- Ni₃Te₂ (No. 11): DFT-r2SCAN formation energy -0.1 eV per atom
- Tl₃Cu₂Br₆ (No. 139): DFT-r2SCAN shear modulus 9 GPa, Young's modulus 24 GPa
- Sr₁₆TiGe₁₅O₄₈ (No. 225), (100) face: DFT-r2SCAN surface energy 1.3 J/m²
- Y₂MgTe (No. 63): r²SCAN+rVV10 density 4.74 g/cm³, energy above competing phases 59 meV/atom, cohesive energy 4.04 eV/atom, states at Fermi level 0.67 per eV per atom
- Ag2ZnSnS4 (I-4): r²SCAN+rVV10 density 4.85 g/cm³, energy above competing phases 8 meV/atom, cohesive energy 3.46 eV/atom [experiment: density 4.822 g/cm³ (pirquitasite, X-ray density, natural mineral)]
- Zr6Ir7Ga16 (Fm-3m): DFT-r2SCAN volume 16 Å³ per atom
- ordered In₀.₅Al₀.₅N (No. 156): r²SCAN+rVV10 shear modulus 80 GPa, Young's modulus 209 GPa
- AgGeSiP₃ (No. 8): DFT-r2SCAN volume 20 Å³ per atom
- HfFe₃ (No. 194): DFT-r2SCAN elongation of the equilibrium shape 1, flatness of the equilibrium shape 1.07, mean surface energy of the equilibrium shape 2.47 J/m², formation energy of a 5 nm particle 0.117 eV per atom
- Pd2AuBi (Fm-3m): DFT-r2SCAN bulk modulus 132 GPa
- V₃Al₂C (No. 213): DFT-r2SCAN calculated band gap 0.0 eV
- Sc11Ga20MoO48 (F222): DFT-HSE06 calculated least direct gap 2.09 eV
- Zr₅Ge₃ (No. 193), (101̄0) face: the study of adsorption in HSE06+D4 (starting from r²SCAN's structures) adsorption energy of O by HSE06+D4 -3.688 eV
- K₂Ag₂SnSe₄ (No. 13): DFT-HSE06 calculated band gap 1.8 eV [experiment: K2Ag2SnSe4 (monoclinic): band gap 1.8 eV (single crystal)]
- strontium germanate (No. 2): DD-r²SCANH with spin-orbit coupling calculated band gap 7.1 eV [experiment: SrGeO3 (cubic perovskite, Pm-3m): band gap 2.7 eV]
- Ca₃HgN (No. 221): DFT-PBEsol volume 23 Å³ per atom